DFT results

formula	space group	case	functional	remark	result	expt.
Ge1 Mg1 O4 Zn2	P3m1	-	MACE-MPA-0 (machine-learned potential)	-	average volume per atom 13.4 Å³ per atom	-
In3 S1 Te2	P-3m1	-	MACE-MPA-0 (machine-learned potential)	-	C44 20.03 GPa; Hill-averaged Poisson ratio 0.284; polycrystalline longitudinal sound velocity 2.932 km s⁻¹; vt (polycrystal) 1.610 km s⁻¹; Debye temperature from elastic constants 175.3 K	-
pyrite-type palladium diantimonide	-	-	PBE	-	average volume per atom 23.5 Å³ per atom	volume 22.45 Å³/atom (diffraction)
Al5 As3 Ga1 P3	P3m1	-	GFN1-xTB (tight binding)	-	isotropic shear modulus μ (Hill approximation) 33.38 GPa; VRH-averaged elastic modulus E 85.81 GPa; C11 116.0 GPa; C12 48.79 GPa; C13 33.53 GPa; C33 136.1 GPa	-
ReB2-type RuB2	P63/mmc	-	r²SCAN	-	ρ 7.642 g/cm³; mean NN distance 1.962 Å; unit-cell parameter a 2.916 Å; lattice constant c 7.240 Å; mean Ru-site bond distance (CN = 8) 2.204 Å	RuB2 (Pmmn): density 7.567 g/cm³ (X-ray)
potassium lithium tantalum oxide (KLiTa2O6)	R3	-	PBEsol	without LO-TO splitting	top zone-centre optical mode 938 1/cm	-
strontium tantalum tin oxide (Sr2TaSnO6)	C2/m	-	revPBE	-	electronic density of states near the Fermi level (within about 0.2 eV) 0.219 states/eV per atom	-
C2 Si1 Ti1	P3m1	at the lattice parameters of NbSiC2	HSE06	-	calculated minimum direct energy gap 2.186 eV	-
Cd3 O10 Te3	P21	-	WC	doubtful: it includes the strain energy of another functional's geometry	formation enthalpy -1.11 eV atom⁻¹	-
CoNiSi	F-43m	on the lattice of PtNiSi	LDA	-	net spin moment 0.51 μB per atom	-
S1 Se1 Zr1	P21/m	-	LDA	-	calculated band gap Eg 0.47 eV	S1 Se1 Zr1 (P-3m1): band gap 1.46 eV (single crystal, n-type, approximate)
CoCO3	R-3c	+3% uniaxial strain along [0001]	PBE	without LO-TO splitting	top zone-centre optical mode 1334 1/cm	-
Pb2Mg2SeTe3	Pmmm	-	MACE-MPA-0 (machine-learned potential)	without LO-TO splitting	top zone-centre optical mode 191 1/cm	-
As1 Ga3 P2	Cc	-	PBE	-	effective mass of electrons 0.07 m_0	-
indium gallium nitride (InGa5N6)	R3	under biaxial strain of -0.8% in the (11-20) plane	PBE	-	hole effective mass (harmonic mean over directions) 0.384 m_0; E_strain 1.698 meV/atom; mean in-plane stress σ∥ (positive = tensile) -2.642 GPa	-
full-Heusler VFe2Sn	-	-	PBE	not the ground state; doubtful	Fermi-surface average of vF 1.477 10⁵ m/s; spin polarisation in the vicinity of the Fermi level 63.78 %; maximum spin magnetic moment on a single atom 0.711 μB	-
AlB7N8	Pmm2	at 1 GPa	PBE+D3(BJ)	-	unit-cell parameter a 2.573 Å; lattice parameter b 12.93 Å; lattice constant c 4.525 Å; ρ 2.368 g/cm³; mean NN distance 1.475 Å; smallest first-neighbour distance of boron 1.330 Å	-
copper cadmium zinc oxide (Cu2CdZnO4)	P4/mmm	-	WC	doubtful: it includes the strain energy of another functional's geometry	formation enthalpy -0.71 eV atom⁻¹	-
As3 In4 N1	P-43m	-	SevenNet-l3i5 (machine-learned potential)	-	formation enthalpy -0.04 eV atom⁻¹	-
lithium lanthanum titanium oxide (LiLaTi2O6)	P4/mmm	-	SevenNet-l3i5 (machine-learned potential)	-	isotropic shear modulus μ (Hill approximation) 81.17 GPa; VRH-averaged elastic modulus E 211.4 GPa; C11 306.9 GPa; C12 94.40 GPa; C13 125.4 GPa; C33 300.0 GPa	-
indium sodium selenide (InNaSe)	P4/mmm	-	PBE	-	Fermi-surface average of vF 6.474 10⁵ m/s	-
ideal β-cristobalite germanium(IV) oxide	-	-	r²SCAN	-	average volume per atom 21.3 Å³ per atom	GeO2 (P42/mnm): volume 9.21 Å³/atom (diffraction)
strontium niobium carbide (SrNb2C2)	P2/m	-	r²SCAN	-	unit-cell parameter a 5.030 Å; lattice parameter b 3.269 Å; lattice constant c 5.803 Å; ρ 5.614 g/cm³; mean NN distance 2.217 Å; cell angle beta (conventional cell) 112.8 degrees	-
C5 Si4 Sn1	P3m1	ε_biax = +1.6% in the (0001) plane, all other strains zero	PBEsol	-	mean NN distance 1.910 Å; smallest first-neighbour distance of tin 2.069 Å; longest Sn–neighbour distance in the first coordination sphere 2.202 Å	-
hafnium vanadium nitride (Hf4VN5)	R-3m	-	WC	-	electronic density of states near the Fermi level (within about 0.2 eV) 0.413 states/eV per atom	-
As2 Ga5 P3	R3m	under biaxial strain of +2.4% in the (0001) plane	PBE	-	average volume per atom 22.8 Å³ per atom	-
PtCu	P3m1	-	WC	-	electronic density of states near the Fermi level (within about 0.2 eV) 0.546 states/eV per atom	-
molybdenum tungsten sulfide (MoWS4)	-	freestanding sheet, +3% in-plane uniaxial strain perpendicular to the shortest lattice vector	HSEsol	-	E_vac − E_CBM 4.24 eV	-
SnSi5	P3m1	at 3 GPa	HSE06	-	calculated band gap Eg 0.51 eV	-
Ge5 N8 Si1	Pm	under biaxial strain of +1.5% in the (010) plane	r²SCAN	-	effective mass of electrons 0.28 m_0	-
zinc copper tin oxide (ZnCu2SnO5)	P3m1	-	LDA	doubtful: it includes the strain energy of another functional's geometry	formation enthalpy -1.19 eV atom⁻¹	-
BaSrHfZrO6	Pmmm	+0.75% shear strain between [001] and [010]	PBE	doubtful: the cells may differ in a second way, such as a distortion that only some of them made, so their differences needn't come from the stated change	effective mass of electrons 0.48 m_0	-